Computed values

The (110) face of strontium copper germanide (SrCuGe₃) in I4mm was studied in r2SCAN, where its surface energy γ equals 0.78 J m-2.
Within r2SCAN+U+rVV10, the (101) face of nickel niobium oxide (NiNb₂O₆) in P4₂/mnm is found to have a surface energy γ of 1.37 J m-2.
The (221) surface of CeB4 in P4/mbm was studied in r2SCAN+rVV10, where its work function equals 3.50 eV.
Within HSE06, SiO₂ in Ibam is found to have a computed smallest direct band-gap energy Eg,dir of 7.82 eV. Experimentally, SiO2 (P42/mnm) has an optical gap of 8.75 eV (single crystal, 290 K, optical absorption threshold).